Computed values

compound	space group	case	theory	result	lab value
SrZnO2	Pnma, No. 62	-	HSE06	computed least direct gap 3.85 eV	SrZnO2 (Pnma): band gap 3.95 eV (nanostructure, optical absorption edge)
ordered Ga0.875Al0.125	Pm, No. 6	-	r2SCAN+rVV10	volume 19.0 Å³ per atom	-
rhombohedral Al4C3	-	-	r2SCAN	net magnetic moment 0.00 μB per atom	-
MnPtSb	F-43m	-	PBE	density 10.20 g/cm³; energy above competing phases 61 meV/atom; cohesive energy 4.38 eV/atom; states at Fermi level 0.32 per eV per atom	density 10.38 g/cm³ (C1b, slowly cooled from 850 C, ordered)
AgGaO2	Pna21	-	HSE06	computed least direct gap 1.94 eV	band gap 2.18 eV (β, cristobalite structure)
LiMg2Al	Fm-3m, No. 225	-	r2SCAN	computed band gap 0.00 eV	-
LuHI2	R3m	temperature: 300, carriers: holes, doping: 19	strained cells' stresses (r2SCAN+D4)	longitudinal modulus, as AMSET was given it 45 GPa	-
Mg3Ag12Cd3Al2	R32	-	r2SCAN	share of sunlight that a flat surface absorbs 22 %; plasmonic quality −ε1/ε2 at 633 nm 1.14; reflectance at 633 nm 78 %; transmittance of daylight through a film 10 nm thick 20 %; contrast of the reflectance between polarisations at 633 nm 1 points; ratio of the second-greatest to the greatest of the three principal plasma energies 0.92	-
ScCrC2	P63/mmc	-	r2SCAN	largest atomic moment 1.20 μB; magnetisation 0.00 T; size of the spin polarisation at Fermi level 0.0 %; lead of parallel spins over the best other order -70 meV per magnetic atom	-
YbSn	P4/mmm, No. 123	-	r2SCAN	formation energy -0.72 eV per atom	-
Cs2LaLuS4	P-3m1	-	r2SCAN+rVV10	lowest optical vibration 37 cm⁻¹; top vibration frequency 297 cm⁻¹	-
FePSe	P2_1/c, No. 14	-	r2SCAN	volume 14.5 Å³ per atom	-
RuCuBe2	P4/mmm, No. 123	-	PBEsol	computed band gap 0.00 eV	-
CdZnSi2O6	C2/c, No. 15	-	r2SCAN, averaged at 300 K	mean hole mass 3.07 mₑ	-
Ba2W3P3	P-6m2, No. 187	-	PBE	density 8.31 g/cm³; energy above competing phases 14 meV/atom; cohesive energy 5.54 eV/atom; states at Fermi level 0.24 per eV per atom	-
LaYB4C4	P4/m	-	r2SCAN	net magnetic moment 0.00 μB per atom	-